Computed values

r²SCAN run on MnP-type nickel monosilicide (Pnma) finished: lattice constant a = 5.089 Å, lattice constant b = 3.361 Å, lattice constant c = 5.563 Å, density = 6.059 g/cm³, mean distance to the nearest neighbour = 2.263 Å, mean distance from Ni to its 10 nearest neighbours = 2.467 Å [experiment: a = 5.173, b = 3.338, c = 5.605 Å (diffraction, on the paper's own axes), density 5.92 g/cm³]
GGA-PBEsol run on Y2FeAg (P4/mmm) finished: lattice constant a = 3.321 Å, lattice constant c = 7.325 Å, density = 7.021 g/cm³, mean distance to the nearest neighbour = 2.914 Å, mean distance from Ag to its 14 nearest neighbours = 3.255 Å
GGA-PBEsol run on LaCo (P6_3/mmc) finished: lattice constant a = 4.663 Å, lattice constant c = 4.564 Å, density = 7.645 g/cm³, mean distance to the nearest neighbour = 2.603 Å, mean distance from Co to its 2 nearest neighbours = 2.282 Å
HSE run on Pb3SnSe4 (C2/m) finished: lattice constant a = 14.39 Å, lattice constant b = 4.334 Å, lattice constant c = 7.513 Å, density = 7.604 g/cm³, mean distance to the nearest neighbour = 3.043 Å, β of the conventional cell = 100.1 °
r²SCAN run on L12 NbIr3 finished: lattice constant a = 3.904 Å, density = 18.69 g/cm³, mean distance to the nearest neighbour = 2.761 Å, mean distance from Ir to its 12 nearest neighbours = 2.761 Å [experiment: a = 3.893 Å (diffraction), density 18.8 g/cm³ (L12)]
HSE06+D3 run on LaFI2, 2D sheet, two monolayers in the same orientation, iodine above iodine finished: lattice constant a = 4.285 Å, mean distance to the nearest neighbour = 2.898 Å, height between the outermost atoms = 13.06 Å, spacing of the two layers' centres = 8.622 Å
r²SCAN run on CsCl-type RhIn (Pm-3m) finished: lattice constant a = 3.209 Å, density = 10.94 g/cm³, mean distance to the nearest neighbour = 2.779 Å, mean distance from In to its 8 nearest neighbours = 2.779 Å [experiment: a = 3.2 Å (CsCl type (B2))]
r²SCAN run on Ti2ZnN (R-3m) finished: lattice constant a = 2.999 Å, lattice constant c = 19.98 Å, density = 5.608 g/cm³, mean distance to the nearest neighbour = 2.253 Å, mean distance from Ti to its 3 nearest neighbours = 2.075 Å